At the SevenNet-l3i5 (machine-learned potential) level, honeycomb lithium iridate (remark: without LO-TO splitting) shows a maximum zone-center phonon frequency (no LO-TO splitting) of 638 1/cm. In the lab, it shows a highest zone-centre phonon of 640 cm⁻¹ (powder, micro-Raman). According to rev-vdW-DF2, the (100) surface of Ca4BiTe2Br in I4/mmm (9.4 Å film) has a computed band gap of 1.4 eV. At the TM level, a Mo substitutional on Zn ($\mathrm{Mo_{Zn}}$) in zinc blende ZnS in F-43m, #216 (1 out of 16) (remark: doubtful: it includes the strain energy of another functional's geometry) shows a substitution energy of 3.6 eV. At the HSE06 level, pyrite-type rhodium(IV) oxide(110) surface (6.8 Å thick film) (remark: doubtful: it includes the strain energy of another functional's geometry) shows a surface energy γ of 1.7 J m⁻². At the r2SCAN level, double perovskite Sr$_{2}$LuBiO$_{6}$(010) surface (5.9 Å thick film) shows a surface energy γ of 1.2 J m⁻². At the PBEsol level, neutral Ga on the Al site ($\mathrm{Ga_{Al}}$) (site 3 of 4) in trigonal Al4 As1 Ga2 Sb5 in P3m1, #156 (36-atom host supercell, chemical potentials taken from the elemental phases) shows a formation energy E$_{f}$ of 0.2 eV. According to HSE06, a neutral I-on-Br antisite in Rb2TiBrI5 in I4mm (36-atom cell) has a computed largest spacing between adjacent energy levels near the Fermi level of 1.858 eV and a computed occupied-unoccupied gap of 1.858 eV. According to r2SCAN+SOC, rhombohedral P2 Y1 Zr1 in R-3m, #166 (remark: doubtful: it includes the strain energy of another functional's geometry) has a formation energy from the elements of -1.7 eV per atom. According to PBEsol, neutral Ge on the Sn site ($\mathrm{Ge_{Sn}}$) (next to 4 Ge) in monoclinic Ge12 Si1 Sn3 in Pm, #6 (32-atom host supercell, chemical potentials taken from the elemental phases) has a formation energy E$_{f}$ of 0.0 eV. According to HSE12s, the (11-20) surface of CaCoNi2Ga4 in R-3m (6.0 Å film) has a work function Φ of 4.2 eV. At the r2SCAN level, RhAgTe4 in P2/m shows a shortest interatomic contact of 2.657 Å. At the SCAN level, the neutral O interstitial ($\mathrm{O_{i}}$) in tetragonal Ag2 Mo1 Pd9 in P4/mmm, #123 (24-atom host supercell, chemical potentials taken from the elemental phases) (remark: doubtful: it includes the strain energy of another functional's geometry) shows a formation energy E$_{f}$ of -0.2 eV. According to PBEsol, CoNi11Zn4C2 in Fmmm has a mean Co NN distance of 2.453 Å. According to HSE06, a neutral missing Mg atom ($\mathrm{v_{Mg}}$) in orthorhombic Bi1 Ca2 Mg1 Sb1 in Cmc2$_{1}$, #36 (30-atom host supercell, chemical potentials taken from the elemental phases) (remark: doubtful: it includes the strain energy of another functional's geometry) has a formation energy E$_{f}$ of 2.3 eV. According to LDA, the (100) surface of MgSn2Sb2 in Cmc21 (4.7 Å film) (remark: doubtful: it includes the strain energy of another functional's geometry) has a surface energy γ of 0.5 J m⁻². At the rMS-RPBEl level, rhombohedral Ce1 Cs1 S2(11-20) surface in R-3m, #166 (4.2 Å thick film) shows an ionization energy of 2.4 eV.